DFT results

TaCr2Mo8 (space group C2/m) by r2SCAN+rVV10 → computed bandgap 0.00 eV
Ge2As2Te5 (space group P-3m1), +1.5% uniaxial strain along [0001], other dimensions held by HSE06 → computed bandgap 0.61 eV
Ba4Hf3S10 (space group I4/mmm), +3.6% shear strain between [100] and [001] by N12 → computed bandgap 0.76 eV
AsFCl2 (space group Cm), at a pressure of 2 GPa by PBE0 → computed bandgap 4.89 eV
AgKC2N2 (space group R-3m), [1-100] axis strained by -3%, remaining dimensions unchanged by DD-RSH-CAM → computed bandgap 6.96 eV
AsSb (space group C2/m) by r2SCAN+D3(BJ) → computed bandgap 0.00 eV; vs expt.: AsSb (R3m): band gap = 0 eV (metallic, no gap)
Be2HgMgCd4Te8 (space group Imm2) by PBE0 → computed bandgap 2.34 eV
ZrBaF6 (space group Fm-3m), ε_biax = -2.25% in the (110) plane by HSE06 → computed bandgap 9.15 eV
SrBaSTe (space group R3m) by DD-r2SCANH+SOC → computed bandgap 2.73 eV
Chevrel-phase NpMo6Se8 (space group R-3) by r2SCAN → computed bandgap 0.00 eV
Zn3Mg3S4Se2 (space group P3m1), -2% axial strain in the [1-100] direction by HSE06 → computed bandgap 3.00 eV
Sc4N2Se3 (space group C2/m) by revTPSS → computed bandgap 1.36 eV